Formula	Symmetry	System	Theory	Remark	Electron-phonon resistivity at 300 K [μΩ cm]	measured
TaNb2Mo3	Cmmm	-	r2SCAN	-	6.2	-
tetragonal ZnAu2Pd2	I4/mmm	-	PBEsol	-	2.8	-
tetragonal ZnCuRu2	P4mm	-	PBEsol	-	9.6	-
orthorhombic RuWNbTi	Pmmm	-	PBEsol	-	8.9	-
orthorhombic MoVN2	Amm2	-	PBEsol	-	12.4	-
monoclinic GaAgZr	C2/m	-	r2SCAN	-	40.8	-
cubic GaCuLaCa	F-43m	-	PBEsol	-	40.7	-
cubic MgCa3O	Pm-3m	-	PBEsol	-	21.1	-
RuPt2CuAl2	P-4m2	-	r2SCAN	-	35.9	-
ZrNiP	P63/mmc	-	PBEsol	-	37.4	-
Ta2GeSi3	Amm2	-	PBEsol	-	10.0	TaGe0.5Si1.5 (alloy, P6222): resistivity = 73 μΩ cm (298 K)
rhombohedral Zn3NiSc2	R-3m	-	PBEsol	-	34.1	-
cubic GaSc3	Pm-3m	-	r2SCAN	doubtful	101.6	-
L12 Ni3Si	-	-	PBEsol	doubtful	35.1	resistivity = 80 μΩ cm (295 K, lower end of the range 80–90 quoted in a review's table)
Zr2InAl	Cmmm	-	PBEsol	-	23.4	-
LaRuIrGa2	I-4m2	-	PBEsol	-	46.5	-
tetragonal Co2BaB2	I4/mmm	-	PBEsol	-	23.6	-
TiNbAl6	C2/m	-	PBEsol	-	17.8	-
tetragonal Ag2Au2ZrScMg2	P-4m2	-	PBEsol	-	28.0	-
Zn5AuCu2	I4/mmm	on the lattice of Pd5AuCu2	PBEsol	doubtful	6.4	-
Hf3In2Al	P4/mmm	-	PBEsol	-	17.5	-
Y4AgZn	P4/mmm	-	PBEsol	-	118.5	-
tetragonal AgPdSc	I4mm	using the ScAuAg cell parameters	PBEsol	-	16.6	-
HfZr3P2	I4mm	on the lattice of HfTi3P2	r2SCAN	-	20.7	-